First-principles data

Crystal & Symmetry & System & Method & Remark & Result & observed \\
\hline
Ag$_2$CoSn & #6 & FM spin arrangement & WC & - & DOS within ~0.4 eV of E$_F$ 0.779 states/eV per atom; electron spin polarization in an energy window around E$_F$ -55.91 %; largest single-site spin moment (m$_{max}$) 1.408 Bohr magnetons & - \\
TiMo$_2$SnSe$_8$ & #12 & under uniaxial strain of -2% in the [001] direction & GFN1-xTB (tight binding) & doubtful: it relaxed to a cell whose proportions differ from the given one's by over 8% & DOS within ~0.4 eV of E$_F$ 0.840 states/eV per atom; E$_{strain}$ 1.092 meV atom⁻¹; uniaxial stress (+ tensile, − compressive) -0.857 GPa & - \\
Sb3Te4 & P63/m & - & r2SCAN & doubtful & DOS within ~0.4 eV of E$_F$ 0.419 states/eV per atom & - \\
Ba$_3$FeN$_3$ & #176 & - & LDA & - & DOS within ~0.4 eV of E$_F$ 0.438 states/eV per atom; largest single-site spin moment (m$_{max}$) 1.259 Bohr magnetons & - \\
GdErV$_2$O$_8$ & #119 & - & PBE & - & DOS within ~0.4 eV of E$_F$ 0.376 states/eV per atom; electron spin polarization in an energy window around E$_F$ -99.92 %; largest single-site spin moment (m$_{max}$) 6.822 Bohr magnetons & - \\
IrCu3Al8 & C222 & +3% biaxial strain in the (010) plane, other dimensions held & r2SCAN & - & DOS within ~0.4 eV of E$_F$ 0.370 states/eV per atom; average in-plane normal stress (+ tensile, − compressive) 7.390 GPa & - \\
NbMoO$_4$ & #31 & - & PBEsol & - & DOS within ~0.4 eV of E$_F$ 0.433 states/eV per atom & - \\
Pt$_6$Si$_5$ & #11 & ε = -3% along [010], all other strain components zero & LDA & - & DOS within ~0.4 eV of E$_F$ 0.157 states/eV per atom & - \\
W3Mo5N8 & P-3m1 & at 3 GPa & vdW-DF-C09 & - & DOS within ~0.4 eV of E$_F$ 0.376 states/eV per atom & - \\
Fe$_2$PtPd$_9$ & #123 & constrained to the Fe$_2$PtNi$_9$ lattice & RPBE & - & DOS within ~0.4 eV of E$_F$ 0.879 states/eV per atom; electron spin polarization in an energy window around E$_F$ -19.25 %; largest single-site spin moment (m$_{max}$) 3.126 Bohr magnetons & - \\
Au6AsPO8 & P23 & on the lattice of Ag6AsPO8 & rSCAN & doubtful & DOS within ~0.4 eV of E$_F$ 0.225 states/eV per atom & - \\
Ti$_4$V$_3$MoN$_4$ & #25 & (010) plane strained biaxially by +1.5% & PBEsol & - & DOS within ~0.4 eV of E$_F$ 0.722 states/eV per atom; E$_{strain}$ 7.695 meV atom⁻¹; average in-plane normal stress (+ tensile, − compressive) 6.783 GPa & - \\
Co8Si3Ge & Pm & +1.5% biaxial strain in the (001) plane & RPBE & - & DOS within ~0.4 eV of E$_F$ 0.949 states/eV per atom; electron spin polarization in an energy window around E$_F$ -21.33 %; largest single-site spin moment (m$_{max}$) 0.718 Bohr magnetons & - \\
Co$_9$Cu$_5$ & #156 & under biaxial strain of -2.4% in the (0001) plane, other dimensions fixed & PBEsol & - & DOS within ~0.4 eV of E$_F$ 0.881 states/eV per atom; electron spin polarization in an energy window around E$_F$ -48.18 %; largest single-site spin moment (m$_{max}$) 1.592 Bohr magnetons; E$_{strain}$ 22.61 meV atom⁻¹; average in-plane normal stress (+ tensile, − compressive) -14.92 GPa & - \\
Ga$_3$Al$_3$NSb$_5$ & #25 & - & LDA & - & DOS within ~0.4 eV of E$_F$ 0.139 states/eV per atom & - \\
RbVMnO6 & Imma & - & LDA & - & DOS within ~0.4 eV of E$_F$ 0.426 states/eV per atom; electron spin polarization in an energy window around E$_F$ 74.51 %; largest single-site spin moment (m$_{max}$) 0.813 Bohr magnetons & - \\
Ta$_2$Nb$_5$C$_7$ & #12 & ordering with C2/m symmetry, 33% of pairs unlike & TPSS & - & DOS within ~0.4 eV of E$_F$ 0.343 states/eV per atom & - \\
Y$_2$Sc$_3$InSb$_6$ & #8 & - & PBE & - & DOS within ~0.4 eV of E$_F$ 0.377 states/eV per atom & - \\
Fe$_3$S$_4$ & #227 & - & PBE & - & DOS within ~0.4 eV of E$_F$ 0.901 states/eV per atom; electron spin polarization in an energy window around E$_F$ -32.22 %; largest single-site spin moment (m$_{max}$) 1.733 Bohr magnetons & - \\
ZrCo$_6$Ge$_6$ & #191 & - & LDA & - & DOS within ~0.4 eV of E$_F$ 0.714 states/eV per atom & - \\
fcc Ni & - & FM spin arrangement & TPSS & - & DOS within ~0.4 eV of E$_F$ 1.478 states/eV per atom; electron spin polarization in an energy window around E$_F$ -70.94 %; largest single-site spin moment (m$_{max}$) 0.674 Bohr magnetons & Ni (Fm-3m): ordered moment = 0.62 μB (for Ni, neutron scattering) \\
Ti2GaAl & Pmm2 & +3% uniaxial strain along [100] & rev-vdW-DF2 & - & DOS within ~0.4 eV of E$_F$ 0.779 states/eV per atom & - \\
Mg2Ni & P6222 & at 20 GPa & PBE & - & DOS within ~0.4 eV of E$_F$ 0.424 states/eV per atom & - \\
Nb$_4$C$_3$N & #187 & - & LAK & - & DOS within ~0.4 eV of E$_F$ 0.610 states/eV per atom & - \\
LaAl3C3 & P63/mmc & - & rev-vdW-DF2 & - & DOS within ~0.4 eV of E$_F$ 0.169 states/eV per atom & - \\
W$_2$NbVS$_8$ & #25 & - & PBE+D3(BJ) & doubtful & DOS within ~0.4 eV of E$_F$ 0.438 states/eV per atom & - \\
LiAu$_2$ & #65 & - & PBE+D3(BJ) & - & DOS within ~0.4 eV of E$_F$ 0.253 states/eV per atom & - \\
ThC12 & Fm-3m & on the lattice of ThB12 & AM05 & - & DOS within ~0.4 eV of E$_F$ 0.319 states/eV per atom & - \\
Ti$_6$NbN$_7$ & #166 & under uniaxial strain of -2.25% in the [0001] direction & r2SCAN & - & DOS within ~0.4 eV of E$_F$ 0.413 states/eV per atom & - \\
TiW2NbS8 & P3m1 & +2% biaxial strain in the (0001) plane, other dimensions held & GFN1-xTB (tight binding) & - & DOS within ~0.4 eV of E$_F$ 0.497 states/eV per atom; E$_{strain}$ 8.457 meV atom⁻¹; average in-plane normal stress (+ tensile, − compressive) 3.722 GPa & - \\
Hf₂ZrGeS₈ & R3m & - & PBEsol & - & DOS within ~0.4 eV of E$_F$ 0.366 states/eV per atom & - \\
Cs$_4$PF & #31 & (001) plane strained biaxially by +4.5% & LDA & - & DOS within ~0.4 eV of E$_F$ 0.351 states/eV per atom & - \\